compound  space group  case  theory  remark  calculated Eg (direct) [eV]  experiment
CdHgSeTe  P3m1  -  HSE  -  0.232  -
ordered Ga1.5Al0.5BN3  Cm  at 2.5 GPa  r²SCAN  -  3.274  -
WZ aluminum arsenide  -  on the lattice of GaAs  HSEsol  -  2.483  unstrained AlAs (zincblende, F-43m): smallest direct gap = 3.0 eV
Ga3AlN4  P-43m  +3% biaxial strain in the (110) plane  HSE06@PBE  -  3.240  Ga3AlN4 (alloy, P63mc): band gap = 3.95 eV (film, 106 nm, 300 K, spectroscopic ellipsometry)
Ba2SrTi3O9  P4mm  -  GGA-PBEsol  -  2.185  -
ordered AlSb0.75As0.25  Amm2  +1.6% biaxial strain in the (001) plane, other dimensions held  PBE+D3  -  0.350  -
In6P5As  C222  +2.4% biaxial strain in the (001) plane  HSE06@PBE  -  0.759  -
ordered Ga0.6Al0.4P0.4Sb0.6  Imm2  -  HSE06@PBE  -  1.012  -
NaYF4 (sodium yttrium fluoride)  R-3m  +1% uniaxial strain along [0001]  GGA-PBE  -  6.769  -
Al4P3N  P-43m  -  r²SCAN  -  1.003  -
CaZnHf2O6  P4/mmm  -  GGA-PBEsol  doubtful: the gap is so narrow that the bands may be crossed or inverted  0.360  -
Ge3SSeTe  Cm  +0.8% uniaxial strain along [001]  HSE06@PBE  -  0.223  -
Mg3Al2N4  C2/c  -2.25% biaxial strain in the (010) plane, other dimensions held  PBE+D3  -  3.194  -
Li7TaO6  R3  -1% uniaxial strain along [0001]  HSE06@PBE  -  6.742  -
ordered Sn0.1Si0.4Ge0.5  Imm2  +2% biaxial strain in the (001) plane  GGA-PBEsol  doubtful: the gap is so narrow that the bands may be crossed or inverted  0.233  -
InGaAlP3  P3m1  -1% biaxial strain in the (0001) plane  HSE06@PBE  -  2.027  -
ordered W0.75Mo0.25S2  Pmm2  -  GGA-PBE  -  1.481  W0.75Mo0.25S2 (alloy, P63/mmc): optical gap = 1.9 eV (1 layer, reflectance contrast at room temperature)
AgZn2GaS4  Pmn21  on the lattice of AgCd2GaS4  HSE06@PBE  -  2.277  -
MnPS3 (manganese phosphorus trisulfide)  C2/m  -  rev-vdW-DF2  -  1.054  optical gap = 3.0 eV (monoclinic)
ordered Sn0.5Ge0.5O2  I41/a  -  WC  -  0.757  -
ordered GeS0.5Se0.5  Pmn21  -1.5% biaxial strain in the (010) plane, other dimensions held  PBE0@PBE  -  2.132  unstrained GeS0.5Se0.5 (alloy, Pnma): smallest direct gap = 1.38 eV (polarised absorption and photoreflectance)
ordered CuAlSe1.5Te0.5  C2  -  HSE  -  1.956  -
Zr2Se3S3  -  sheet  r²SCANh  -  1.492  -
GeBi4Te7  P-3m1  -1.5% uniaxial strain along [0001], other dimensions held  HSE  -  0.645  unstrained GeBi4Te7 (P-3m1): band gap = 0.22 eV (0 K, intrinsic conductivity against temperature)